Computed values

TaScSr2O6 [P4/mmm] ([110], [001] shear strain component = +1.8%) was studied in DFT-LDA, where its energy relative to the unstrained cell equals 1.009 meV/atom and its shear stress equals 1.409 GPa.
Within WC, PbSnBa2O6 [P4/mmm] (remark: doubtful) is found to have a density of states within about 0.2 eV of the Fermi level of 0.078 states/eV per atom.
Cu2Y3 [P63/m] (biaxial ε_∥ = +2%, (11-20) plane) was studied in PET-OMat-S (machine-learned potential), where its volume equals 24.3 Å³/atom.
Within HSE06 hybrid DFT, FeY2NaO6 [R-3] (+1.5% uniaxial strain parallel to [0001]) is found to have a net moment of 0.30 μB/atom.
HfTiSiGe [Pmm2] was studied in DFT (PBE), where its volume equals 17.0 Å³/atom.
Within DFT (PBE), FeLaS3 [R3m] (6 GPa) is found to have a lattice constant a of 6.349 Å, a lattice constant c of 7.720 Å, a density of 5.377 g/cm³, a mean distance to the nearest neighbour of 2.351 Å, a shortest distance from Fe to its first shell of neighbours of 2.171 Å and a longest distance from Fe to its first shell of neighbours of 2.371 Å.
Within DFT (PBE), SnTiSr2O6 [P4/mmm] (remark: doubtful: it includes the strain energy of another functional's geometry) is found to have an energy of formation of -2.63 eV/atom.
willemite-II Si3N4 was studied in non-SCC DFTB (tight binding), where its volume equals 9.5 Å³/atom. In the lab, Si3N4 (P63/m) shows a volume of 10.39 Å³/atom (200 K, diffraction).
Within PBE0@PBE, Al5GaP3As3 [P3m1] (+2% equibiaxial strain in (0001), other strain components zero) is found to have a calculated band gap of 2.72 eV.
Within rev-vdW-DF2, MoSeTe [P-6m2] (biaxial ε_∥ = +3.6%, (0001) plane) (remark: doubtful: the gap is so narrow that the bands may be crossed or inverted) is found to have a calculated smallest direct gap of 0.299 eV.
Within PET-OMat-S (machine-learned potential), SiGe [Pm] is found to have an energy of formation of 0.03 eV/atom.
ZnCd4MgTe6 [Cm] (biaxial ε_∥ = -0.5%, (001) plane) was studied in DFT-LDA, where its mean electron mass equals 0.07 m_e.
Within optB88-vdW, InAlAs2 [P3m1] (+3.6% uniaxial strain along [0001], other dimensions held) (remark: doubtful: it includes the strain energy of another functional's geometry) is found to have an energy relative to the unstrained cell of -6.422 meV/atom.
Mn2BaSb2O8 [R-3] was studied in PBE+U, where its largest spin moment on one atom equals 4.590 μB.
MoW2Ge2Si4 [C2/m] was studied in MS2, where its calculated band gap equals 0.00 eV.
Within PET-OMat-S (machine-learned potential), SnSi2Ge3 [P3m1] (biaxial ε_∥ = -2.4%, (11-20) plane) is found to have an energy relative to the unstrained cell of 11.73 meV/atom and a mean in-plane stress, positive in tension of -3.224 GPa.